| compound | space group | case | observed | theory | remark | result |
|---|---|---|---|---|---|---|
| HfGe | Cmcm, no. 63 | - | - | PBE | - | electronic DOS in a window of about ±0.4 eV centered on the Fermi energy 0.348 states/eV per atom |
| GeSiN2O | Cm, no. 8 | -1% biaxial strain in the (001) plane | - | PBE | - | E_strained − E_unstrained 2.222 meV/atom; average in-plane stress (σxx + σyy)/2 (tensile > 0) -2.710 GPa |
| GeSn3Si2N8 | C2 | - | - | PBEsol | - | shortest center-to-vertex distance in the Sn coordination polyhedron 2.013 Å; largest Sn–ligand distance in the first coordination shell 2.072 Å |
| GeSc2Te4 | I-4m2, no. 119 | +0.8% biaxial strain in the (001) plane | - | MACE-MPA-0 (machine-learned potential) | - | atomic volume 30.0 Å3/atom |
| CoNiGeSi | P21, no. 4 | +3.6% uniaxial strain along [010] | - | PBEsol | - | computed band-gap energy 0.00 eV |
| RuNi4Si10 | Immm, no. 71 | - | - | PBE | - | mass per unit volume 4.979 g/cc; mean NN distance 2.350 Å; length of lattice vector a 3.861 Å; length of lattice vector b 5.481 Å; c lattice constant 19.44 Å; mean Ru-site bond distance (CN = 8) 2.433 Å |
| IrMoO5 | Amm2 | +3.6% biaxial strain in the (001) plane | - | r2SCAN | - | electronic DOS in a window of about ±0.2 eV centered on the Fermi energy 0.303 states/eV per atom; average in-plane stress (σxx + σyy)/2 (tensile > 0) 16.86 GPa |
| HfW5N6 | P-31m, no. 162 | - | - | MACE-MPA-0 (machine-learned potential) | - | atomic volume 10.3 Å3/atom |
| calcium difluoride | P42/mnm, no. 136 | +3.6% biaxial strain in the (001) plane | - | r2SCAN | - | E_strained − E_unstrained 11.61 meV/atom; average in-plane stress (σxx + σyy)/2 (tensile > 0) 3.624 GPa |
| In2SeS | P-6m2 | - | - | GW (G0W0 from PBE) | - | computed min. direct gap 1.035 eV |
| TaMo3S8 | Imm2 | +1% uniaxial strain along [001] | - | PBE+D3(BJ) | - | computed band-gap energy 0.00 eV |
| HfTiZr2O8 | P-42m | -1.5% uniaxial strain along [001] | - | r2SCAN | doubtful | hole conductivity effective mass (directional harmonic mean) 2.453 mₑ |
| Ni3Sb2PCl | C2 | -2% uniaxial strain along [001] | - | rev-vdW-DF2 | - | electronic DOS in a window of about ±0.4 eV centered on the Fermi energy 0.515 states/eV per atom |
| rock-salt KBr | Fm-3m | - | Poisson's ratio = 0.3 (rocksalt), longitudinal speed of sound = 3.032 km/s (NaCl structure, polycrystal, derived from elastic constants and density, VRH average), transverse speed of sound = 1.695 km/s (isotropic speed), Debye temperature = 177 K (representative value) | PBE+D3(BJ) | - | νH 0.278; longitudinal wave velocity of the polycrystalline aggregate 3.125 km/s; transverse wave speed cT in a polycrystalline solid 1.732 km/s; Debye temperature ΘD from the average sound velocity 175.1 K |
| Ta5V5N12 | P321, no. 150 | - | - | MACE-MPA-0 (machine-learned potential) | - | c44 102.9 GPa; νH 0.269; longitudinal wave velocity of the polycrystalline aggregate 6.160 km/s; transverse wave speed cT in a polycrystalline solid 3.464 km/s; Debye temperature ΘD from the average sound velocity 528.2 K |
| WPt2 | Immm | - | - | PBE | - | electronic DOS in a window of about ±0.2 eV centered on the Fermi energy 0.577 states/eV per atom; average vF 5.430 10⁵ m/s |
| hafnium monocarbide | P63mc, no. 186 | - | - | PET-OMat-S (machine-learned potential) | - | atomic volume 15.3 Å3/atom |
| wurtzite cuprous chloride | - | +3% biaxial strain in the (0001) plane, other dimensions held | unstrained CuCl (F-43m): highest zone-centre phonon = 173 cm⁻¹ (single crystal, 80 K, Raman) | PET-OMat-S (machine-learned potential) | without LO-TO splitting | highest optical phonon frequency at Γ 228 cm^-1 |
| cubic aluminium nitride | F-43m, no. 216 | - | AlN (hexagonal, P63mc): formation enthalpy = -318 kJ/mol (298.15 K) | r2SCAN+rVV10 | - | heat of formation -1.66 eV atom⁻¹ |
| IrNiGe2 | P21/m, no. 11 | - | - | r2SCAN+rVV10 | - | computed band-gap energy 0.00 eV |
| GeSi3 | R3m, no. 160 | -1.5% biaxial strain in the (0001) plane | - | PBEsol | - | lowest zone-centre optic mode frequency (negative when imaginary) 88.82 cm^-1 |
| stannic chloride | P2/c, no. 13 | - | - | r2SCAN+D3(BJ) | doubtful | hole conductivity effective mass (directional harmonic mean) 1.979 mₑ |
| BaCaTiO4 | I4mm | - | - | rigid-ion Morse (force field) | - | G_VRH 44.39 GPa; polycrystalline Young's modulus (Hill) 116.9 GPa; c11 172.0 GPa; c12 77.42 GPa; c13 71.82 GPa; c33 173.9 GPa |
| iron(II) chloride | C2/m, no. 12 | +3% biaxial strain in the (001) plane | unstrained FeCl2 (R-3m): saturation moment per atom = 1.467 μB (single crystal, in a saturating field, 4.2 K, saturation magnetisation above the metamagnetic transition) | rSCAN | not the ground state | net spin moment 0.00 μB per atom |
| Li3Ni4O4F3 | I4/mmm, no. 139 | - | - | PBE+U | - | maximum local spin moment 1.750 Bohr magnetons |
| NaSbCrO4 | P4322, no. 95 | - | - | PBE+U | - | net spin moment 0.00 μB per atom |
| NaYAsBr | R3m | - | - | HSE06 | - | computed min. direct gap 2.887 eV |
| CuAlW2O8 | P2, no. 3 | - | - | PBE+U | - | atomic volume 10.9 Å3/atom |
| Ti2NiAl5 | P2, no. 3 | at 16 GPa | - | r2SCAN | - | computed band-gap energy 0.00 eV |
| CrMoO6 | P4mm | - | - | PET-MAD-S 1.6 (machine-learned potential) | - | atomic volume 13.7 Å3/atom |
| Cs2Zn3N2Se | P6/mmm, no. 191 | - | - | LDA | - | heat of formation -0.26 eV atom⁻¹ |
| TlGa2As3 | I-4m2, no. 119 | - | - | PET-OMat-S (machine-learned potential) | - | bulk modulus B 53 GPa |